hexagonal Cs2PtGe3 (P6_3/mcm), spin-unpolarized by r²SCAN → theoretical band gap 0.22 eV
orthorhombic ZrNiAg2 (Cmcm), compare: mixture by BEEF-vdW against the same mixture relaxed again → E(compound) − E(competing-phase mixture) in BEEF-vdW 18 meV atom⁻¹
orthorhombic Ba2Ag4O3 (Immm) by r²SCAN → formation energy -1.33 eV/atom
Ti2(CN2)3 (R-3c) by r²SCAN → ρ_calc 2.77 g/cc, energy relative to competing phases 206 meV atom⁻¹, cohesive energy of the solid 6.06 eV/atom, density of states at the Fermi level 0.29 per eV per atom
NaMgHf3N5 (Cm) by r²SCAN → K_0 192 GPa
triclinic In2Sn3Si2 (P1) by r²SCAN → mean atomic volume 28.4 A^3/atom
monoclinic BaCu3NbO5 (Pc) by r²SCAN → formation energy -1.94 eV/atom
rhombohedral Be6C2O3 (R-3c) by r²SCAN → formation energy -0.89 eV/atom
cubic UOs3B (Pm-3m) by PBEsol → magnetic moment 0.13 μ_B/atom
tetragonal Ti3RePt (I4mm) by PBEsol → shear modulus 89 GPa, Young's modulus of elasticity 231 GPa
monoclinic dysprosium orthovanadate (P2_1/c) by r²SCAN → ρ_calc 6.22 g/cc, energy relative to competing phases 79 meV atom⁻¹
monoclinic AlHfBO5 (C2/c) by r²SCAN → magnetic moment 0.00 μ_B/atom
CuMgNiCoSe4 (P21/m) by r2SCAN+rVV10 (remark: the magnetic order is undecided) → maximum magnetic moment on an individual atom 2.28 μB, spontaneous magnetization 0.18 T, magnitude of the spin polarisation P at the Fermi energy 30 %
monoclinic ZnNiFeGaO5 (Pm) by r2SCAN+U → formation energy -1.67 eV/atom
trigonal ordered Hg0.4Zn0.6Te (P3_221) by r2SCAN+rVV10 → theoretical direct band gap 0.80 eV
ErHfZnSi2 (Pmmn) by r²SCAN → ρ_calc 8.73 g/cc, energy relative to competing phases 84 meV atom⁻¹, density of states at the Fermi level 0.28 per eV per atom
monoclinic Nb5Co4Ge (C2/m) by r²SCAN → formation energy -0.17 eV/atom
tetragonal CoInIrS4 (P4_122) by r2SCAN+rVV10 → theoretical band gap 0.77 eV
triclinic Ni2Sc2O5 (P-1) by r2SCAN+U → maximum magnetic moment on an individual atom 1.67 μB, spontaneous magnetization 0.00 T, energy change from FM to the most stable non-FM ordering -65 meV per magnetic atom
CoPd7Si4 (P-6) by r²SCAN → formation energy -0.58 eV/atom
HfO2 (P-31m) by r2SCAN+U → mean atomic volume 12.3 A^3/atom [observed: HfO2 (P21/c): volume 11.53 Å³/atom (diffraction)]
tetragonal VNi9In2 (P4/mmm) by r²SCAN → ρ_calc 9.28 g/cc, energy relative to competing phases 77 meV atom⁻¹, cohesive energy of the solid 4.35 eV/atom, density of states at the Fermi level 1.00 per eV per atom
rock salt lithium iodide by r2SCAN+rVV10 → ρ_calc 4.19 g/cc, energy relative to competing phases -938 meV atom⁻¹, cohesive energy of the solid 2.90 eV/atom [observed: density 4.08 g/cm³ (cubic), cohesive energy 2.8 eV per atom (from formation heats)]
rhombohedral Fe4Pt (R-3m) by r²SCAN → theoretical band gap 0.00 eV